Computed values

* Ta2Ir5Co (No. 38), +0.5% biaxial strain in the (001) plane: GGA-PBEsol volume 14.3 Å³ per atom
* C40 chromium disilicide (No. 180): PET-OMat-S (machine-learned potential) volume 11.9 Å³ per atom [measured: volume 12.02 Å³/atom (diffraction)]
* Pt2Si (P63/mmc): GGA-PBEsol volume 14.6 Å³ per atom [measured: Pt2Si (I4/mmm): volume 15.49 Å³/atom (diffraction)]
* CuRh5Al9 (No. 146): GGA-PBEsol volume 15.1 Å³ per atom
* Y2Mo2O7 (Fd-3m): MACE-MPA-0 (machine-learned potential) volume 12.8 Å³ per atom [measured: volume 12.17 Å³/atom (diffraction)]
* CsNaMgPb (No. 40), -1.5% uniaxial strain along [001]: r2SCAN meta-GGA volume 41.4 Å³ per atom
* In2GaAl5N8 (No. 8): PET-OMAD-S (machine-learned potential) volume 11.7 Å³ per atom
* Pb6STe5 (C2/m), +2% biaxial strain in the (010) plane: PET-OMat-S (machine-learned potential) volume 34.7 Å³ per atom
* MgPdPtGe2 (No. 119): r²SCAN+SOC volume 17.9 Å³ per atom
* Mg2Zn3O5 (Imm2): r2SCAN meta-GGA volume 11.8 Å³ per atom
* Na2SiMoN4 (No. 82): vdW-DF-C09 volume 13.6 Å³ per atom
* CuNiSbS3 (P212121), -1% biaxial strain in the (001) plane: r2SCAN meta-GGA volume 18.5 Å³ per atom
* Hg3Zn2Se5 (Cm): AM05 volume 26.1 Å³ per atom
* TiMoCo8Al2 (No. 156): r2SCAN meta-GGA (remark: doubtful) volume 12.2 Å³ per atom
* LiCrTe2 (No. 164), spins parallel: GGA-PBEsol volume 22.2 Å³ per atom
* Sc4SbTe4 (No. 12), +2% uniaxial strain along [001]: r2SCAN meta-GGA volume 28.3 Å³ per atom
* CuCN (P6mm), -1.2% biaxial strain in the (11-20) plane: BLYP (remark: doubtful: it relaxed to a cell whose proportions differ from the given one's by over 8%) volume 19.3 Å³ per atom
* MnFeCoNi (No. 119): GGA-PBEsol volume 10.3 Å³ per atom
* Tl2MnSnTe4 (No. 121): HSE06 hybrid DFT volume 33.4 Å³ per atom [measured: volume 31.72 Å³/atom (175 K, diffraction)]
* Pt12In2AlGa (No. 139): GGA-PBEsol volume 15.3 Å³ per atom
* RbHgTlCl6 (No. 149): r2SCAN meta-GGA volume 32.8 Å³ per atom
* VGe2 (vanadium digermanide) (No. 70): GGA-PBEsol volume 14.3 Å³ per atom
* Mg5Zr3 (No. 139): MACE-MPA-0 (machine-learned potential) volume 22.4 Å³ per atom
* niobium gallium carbide MAX phase, -0.5% uniaxial strain along [0001]: r2SCAN meta-GGA volume 14.4 Å³ per atom
* C3H6N8O6 (No. 2), at 1 GPa: HSE06+D3(BJ) volume 9.5 Å³ per atom [measured: C3H6N8O6 (P-1) at ambient pressure: volume 10.13 Å³/atom (298 K, diffraction)]
* RuCu3Al5 (No. 119), +1.2% uniaxial strain along [100]: r2SCAN meta-GGA volume 15.5 Å³ per atom
* Mg2CdZnSe4 (No. 8): vdW-DF-cx volume 26.7 Å³ per atom
* ScTaN2O (No. 69): HSE06 hybrid DFT volume 11.6 Å³ per atom
* Mo4GaTe4Se4 (F-43m): MS1 volume 23.5 Å³ per atom [measured: volume 23.03 Å³/atom (diffraction)]
* Ta5Cr3 (No. 123): PET-OMat-S (machine-learned potential) volume 15.7 Å³ per atom
* HfIr6Sn (Amm2): PET-MAD-S 1.6 (machine-learned potential) volume 15.4 Å³ per atom
* TaFe4Cd (No. 216): DFT-LDA volume 12.4 Å³ per atom